Computed values

HISS run on VWSn [I4/mmm] finished: DOS near EF (about ±0.2 eV) = 0.551 states/eV per atom
r²SCAN+SOC run on LaYAg₂ (110) [Fm3̄m, no. 225], film thickness 7.8 Å finished: WF = 3.0 eV
r²SCAN run on La₂Pd₆P (0001) [R3̄m, no. 166], film thickness 17.0 Å finished: WF = 4.1 eV
HISS run on Cs₂MnSnTe₄ (001) [Fddd, no. 70], film thickness 12.7 Å finished: calculated energy gap = 1.9 eV
r²SCAN run on Ti₅In₂Sb (100) [I4/mmm, no. 139], film thickness 10.4 Å finished: γ_surf = 1.5 J m-2
GAM run on CuAgAl2S2Te2 [P1] finished: B0 = 44 GPa
HSEsol run on Mg₂BrI₃ [Pm, no. 6], freestanding sheet, N = 3 layers (remark: doubtful) finished: conduction-band effective mass = 0.31 m_0
vdW-DF-cx run on full-Heusler TiMn₂Al (remark: doubtful) finished: DOS near EF (about ±0.4 eV) = 0.758 states/eV per atom, spin polarization around the Fermi energy = -73.30 %, largest on-site spin moment = 1.727 Bohr magnetons
TM run on MgCd₃SeSTe₂ [Cm, no. 8] finished: directional harmonic mean hole mass ⟨1/mh*⟩⁻¹ = 0.284 m_0
HSE run on MoTe₂ (molybdenum ditelluride) [P6̄m2, no. 187], freestanding sheet, N = 4 layers finished: ionization potential = 5.1 eV [experiment: MoTe2 (P63/mmc): ionisation energy = 4.9 eV ((0001) face, photoemission)]
GGA-PBEsol run on Pt₄Pd₃Sb (100) [I4/mmm, no. 139], film thickness 9.9 Å finished: WF = 5.2 eV
r²SCAN run on CsCaInBr₆ [P312, no. 149] (remark: doubtful) finished: directional harmonic mean hole mass ⟨1/mh*⟩⁻¹ = 4.393 m_0
r²SCAN run on Ni3Ti-type ZrPd₃ finished: formation energy per atom = -0.9 eV/atom [experiment: formation enthalpy = -337.6 kJ/mol (powder, direct synthesis calorimetry)]
r²SCAN+SOC run on VWTaC3 [P3m1] finished: cell volume per atom = 10 Å3/atom
r²SCAN+SOC run on ScPd₂Cu (100) [I4/mmm, no. 139], film thickness 4.0 Å finished: WF = 4.0 eV
GGA-PBEsol run on Cd₂Hg₂STe₃ (010) [Cm, no. 8], film thickness 4.5 Å finished: ionization potential = 5.3 eV
BEEF-vdW run on Al [I4/mmm], Sb substituting for Al, 1 in 36 finished: DOS near EF (about ±0.4 eV) = 0.399 states/eV per atom
rev-vdW-DF2 run on Rb₄GaI₅ [I4, no. 79] (remark: doubtful: it includes the strain energy of another functional's geometry) finished: formation energy per atom = -1.5 eV/atom
GGA-PBEsol run on SrIr₂Si₂ [Fmmm, no. 69] (remark: doubtful: it relaxed to a cell whose proportions differ from the given one's by over 8%) finished: cell volume per atom = 17 Å3/atom
GGA-PBEsol run on Ta₃TiC₃Si (010) [Cm, no. 8], film thickness 6.1 Å finished: DOS near EF (about ±0.2 eV) = 0.280 states/eV per atom
LDA run on ZrTiN (010) [Pmmn, no. 59], film thickness 10.3 Å finished: DOS near EF (about ±0.2 eV) = 0.768 states/eV per atom
r²SCAN+SOC run on BaZnGa [P63/mmc], (11-20) surface, 6.5 Å film finished: γ_surf = 0.7 J m-2
GGA-PBEsol run on Co2Ag3Al3 [Cm], (010) surface, 4.3 Å film finished: DOS near EF (about ±0.2 eV) = 0.701 states/eV per atom, spin polarization around the Fermi energy = -35.34 %, largest on-site spin moment = 1.724 Bohr magnetons
OFR2 run on Hf₁₀MoGe₅ [Amm2, no. 38], pair in the far arrangement finished: DOS near EF (about ±0.4 eV) = 0.672 states/eV per atom
r²SCAN run on monoclinic silver carbonate, P substituting for C, 12.5% P doping finished: a = 3.154 angstrom, unit-cell parameter b = 9.776 angstrom, cell parameter along the c axis = 4.949 angstrom, ⟨dNN⟩ (dopant site, 3-fold coordination) = 1.518 angstrom, change in average atomic volume = 1.509 %
r²SCAN run on Nb₃Co [Pm3̄n, no. 223], neutral Co on the Nb site, 32-atom cell, Nb-rich growth conditions finished: formation enthalpy = 0.9 eV
r²SCAN+D3(BJ)-ATM run on Rb₂OsF₆ (111) [Fm3̄m, no. 225], film thickness 14.9 Å (remark: doubtful: the cells may be in different spin or electronic states, so their differences needn't come from the stated change) finished: γ_surf = 0.1 J m-2
HSE run on Sc3Cu [Pnma], (010) surface, 4.3 Å film (remark: doubtful) finished: WF = 3.1 eV
GGA-PBEsol run on HfCo₂ [Fd3̄m, no. 227], neutral Co monovacancy, 24-atom cell, Hf-rich growth conditions (remark: doubtful: the cells may differ in a second way, such as a distortion that only some of them made, so their differences needn't come from the stated change) finished: formation enthalpy = 2.0 eV
GGA-PBEsol run on PtF₃ (platinum trifluoride) [P321, no. 150] finished: DOS near EF (about ±0.4 eV) = 0.427 states/eV per atom
HSE run on NbIrCo4 [F-43m], neutral Nb vacancy, 24-atom cell finished: largest on-site spin moment = 2.171 Bohr magnetons
HSE run on Cd₅ZnS₂Te₄ [P1, no. 1], neutral S monovacancy (next to 4 Cd), 24-atom simulation cell, with respect to the elemental phases finished: formation enthalpy = 2.9 eV